{"formula": "tetragonal Mg2ZnBeS4", "sg": "I-4", "xc": "r2SCAN", "high-frequency dielectric constant ε_∞ (r2SCAN)": 4.44}
{"formula": "orthorhombic Ba2Co2O5", "sg": "Pba2", "xc": "r2SCAN+U", "energy gain of the most stable altermagnetic configuration over the lowest non-altermagnetic one [meV per magnetic atom]": 4.2, "average AM spin splitting [eV]": 0.012, "maximal altermagnetic spin-splitting energy [eV]": 0.10}
{"formula": "rhombohedral CaMoF6", "sg": "R-3", "xc": "r2SCAN+U", "remark": "the magnetic order is undecided", "magnetic moment per atom [Bohr magnetons per atom]": 0.25}
{"formula": "Li5Ni2NbO8", "sg": "P2/c", "xc": "r2SCAN", "site magnetic moment (max.) [μ_B]": 1.63, "saturation magnetic polarisation J_s [T]": 0.00, "energy by which FM order is favored over the best competing order [meV per magnetic atom]": -4}
{"formula": "cubic Cu3Ga", "sg": "Pm-3m", "xc": "r2SCAN", "density [g/cm³]": 8.91, "cohesive energy [eV atom⁻¹]": 3.73, "D(E_F) [per eV per atom]": 0.28}
{"formula": "Ba2Pb", "sg": "Pnma", "xc": "r2SCAN+rVV10", "theoretical band gap E_g [eV]": 0.26}
{"formula": "Hf4N3", "sg": "R-3m", "xc": "r2SCAN", "average volume per atom [Å³ per atom]": 13.2}
{"formula": "rhombohedral PrMgCu2", "sg": "R-3m", "xc": "r2SCAN", "density [g/cm³]": 6.00, "E_compound − E_competing phases [meV atom⁻¹]": 27, "D(E_F) [per eV per atom]": 0.72}
{"formula": "orthorhombic BaIrZn4", "sg": "Cmcm", "xc": "r2SCAN", "magnetic moment per atom [Bohr magnetons per atom]": 0.00}
{"formula": "monoclinic K3AgCoO4", "sg": "C2", "xc": "r2SCAN", "E_form [eV atom⁻¹]": -1.15}
{"formula": "hexagonal Ba3ZnGa2Al3", "sg": "P-62m", "xc": "r2SCAN", "average volume per atom [Å³ per atom]": 30.1}
{"formula": "monoclinic LaSbOSe2", "sg": "P21/m", "xc": "HSE06", "E_form [eV atom⁻¹]": -1.79}
{"formula": "perovskite LaWN3", "xc": "G₀W₀@r2SCAN", "smallest direct energy gap from single-shot GW with r²SCAN orbitals and eigenvalues [eV]": 2.12, "ΔE_g (direct minus fundamental, G0W0 from r²SCAN) [eV]": 0.18, "measured": "smallest direct gap 2.2 eV (powder)"}
{"formula": "tetragonal ThOsSi3", "sg": "I4mm", "xc": "r2SCAN", "E_form [eV atom⁻¹]": -0.69}
{"formula": "tetragonal SrAuGe3", "sg": "I4mm", "xc": "r2SCAN", "density [g/cm³]": 7.69, "E_compound − E_competing phases [meV atom⁻¹]": 47, "cohesive energy [eV atom⁻¹]": 3.78, "D(E_F) [per eV per atom]": 0.25}
{"formula": "ZnIn2Br4", "sg": "P42/mcm", "xc": "r2SCAN+rVV10", "E_form [eV atom⁻¹]": -0.82}
{"formula": "triclinic Cs3NiO2(O2)2", "sg": "P-1", "xc": "r2SCAN+U", "site magnetic moment (max.) [μ_B]": 0.80, "saturation magnetic polarisation J_s [T]": 0.00, "energy by which FM order is favored over the best competing order [meV per magnetic atom]": -3}
{"formula": "Ra2LaBiO6", "sg": "Fm-3m", "xc": "r2SCAN, harmonic", "lowest Γ-point optical phonon frequency (r2SCAN, negative if imaginary) [cm⁻¹]": -89, "r2SCAN frequency of the highest-lying Γ phonon before the LO-TO correction [cm⁻¹]": 671, "lowest r2SCAN vibrational frequency among modes that double the unit cell (negative for an imaginary mode) [cm⁻¹]": -59, "wavenumber of the largest imaginary mode at the r²SCAN level (written as negative, 0 if absent) [cm⁻¹]": -89, "maximum phonon frequency (r2SCAN) [cm⁻¹]": 671}
{"formula": "rhombohedral Sb2O3", "sg": "R-3m", "xc": "PBE", "magnetic moment per atom [Bohr magnetons per atom]": 0.00}
{"formula": "triclinic KGaSn2S6", "sg": "P1", "xc": "HSE06", "theoretical direct band gap [eV]": 3.09}
{"formula": "Cs2NaTlF6", "sg": "Fm-3m", "xc": "r2SCAN+rVV10", "density [g/cm³]": 5.70, "cohesive energy [eV atom⁻¹]": 3.78}
{"formula": "tetragonal BaMg4SiP2", "sg": "P4/mmm", "xc": "r2SCAN", "E_form [eV atom⁻¹]": -0.74}
{"formula": "Cu3CrI4Br2", "sg": "P1", "xc": "r2SCAN+rVV10", "site magnetic moment (max.) [μ_B]": 3.06, "saturation magnetic polarisation J_s [T]": 0.13, "energy by which FM order is favored over the best competing order [meV per magnetic atom]": 1}
{"formula": "ZnNiF5", "sg": "C2/c", "xc": "r2SCAN+U", "density [g/cm³]": 4.47, "E_compound − E_competing phases [meV atom⁻¹]": 31}